Simulation summary

With r2SCAN, we obtain for NiIr3Ge4 (Pm) a formation energy of -0.34 eV per atom.
Experiment gives Bi2Ge2Te5 (P-3m1) a formation enthalpy of -210 kJ/mol (powder, 298 K, EMF of concentration cells). With r2SCAN+D4, we obtain for Bi2Ge2Te5 (P3m1) (no spin) a formation energy of -0.15 eV per atom.
Calculations on tetragonal Ir$_{3}$Ru (#139) with r2SCAN yield a formation energy of -0.04 eV per atom.
Calculations on trigonal Mg$_{32}$Bi$_{15}$PO$_{72}$ (#143) with r2SCAN yield a formation energy of -2.06 eV per atom.
Calculations on Na2Pt2As (C2/c) with r2SCAN yield a formation energy of -0.56 eV per atom.
Calculations on tetragonal Re$_{2}$NaO$_{6}$ (#123) with r2SCAN yield a formation energy of -1.84 eV per atom.
With r2SCAN, we obtain for orthorhombic CuNiFeGe$_{2}$ (#51) a formation energy of -0.09 eV per atom.
With r2SCAN, we obtain for tetragonal GaTa (#123) a formation energy of -0.15 eV per atom.
With r2SCAN, we obtain for defect stannite ZnGa2Se4 (I-42m) a formation energy of -0.76 eV per atom.
Calculations on monoclinic NiGeSb (#14) with r2SCAN+rVV10 yield a formation energy of -0.15 eV per atom.
With r2SCAN, we obtain for ZnIn2SnO6 (Ibca) a formation energy of -1.78 eV per atom.
With r2SCANh, we obtain for orthorhombic Zr$_{5}$Ce$_{3}$O$_{16}$ (#21) a formation energy of -3.71 eV per atom.
With r2SCAN, we obtain for La7ScNb24O72 (P1) a formation energy of -3.10 eV per atom.
Calculations on hexagonal Zr$_{2}$Sc$_{3}$Sb$_{3}$ (#193) with r2SCAN+rVV10 yield a formation energy of -0.94 eV per atom.
With r2SCAN, we obtain for tetragonal Ru$_{5}$V$_{4}$Mg (#123) a formation energy of -0.34 eV per atom.
Calculations on monoclinic ReLi$_{2}$Br$_{6}$ (#12) with r2SCAN+rVV10 yield a formation energy of -1.03 eV per atom.
Calculations on orthorhombic MgCs$_{2}$Te$_{2}$ (#72) with r2SCAN yield a formation energy of -1.29 eV per atom.
Calculations on ThCr2Si2-type SmCo2Si2 with PBEsol yield a formation energy of -0.86 eV per atom.
Calculations on monoclinic GaNaP (#12) with r2SCAN yield a formation energy of -0.50 eV per atom.
With r2SCAN0, we obtain for trigonal VY$_{7}$Lu$_{8}$O$_{24}$ (#164) a formation energy of -3.75 eV per atom.
Calculations on orthorhombic C$_{4}$N$_{4}$Te (#19) with r2SCAN+rVV10 yield a formation energy of 0.52 eV per atom.
Calculations on Mn31CrN32 (I4/mmm) with r2SCAN yield a formation energy of -0.59 eV per atom.
Calculations on tetragonal Al$_{2}$Fe$_{5}$Si (#139) with r2SCAN yield a formation energy of -0.16 eV per atom.
In experiments on Ga2Th (I41/amd), the formation enthalpy is -165.3 kJ/mol (298.15 K, high-temperature gallium solution calorimetry). Calculations on tetragonal Ga$_{2}$Th (#141) with r2SCAN yield a formation energy of -0.74 eV per atom.